DFT results

Compound, expt., Functional, V/N [Å3/atom]
omega-Ti, Ti (P63/mmc): volume 17.64 Å³/atom (diffraction), MACE-MPA-0 (machine-learned potential), 17.0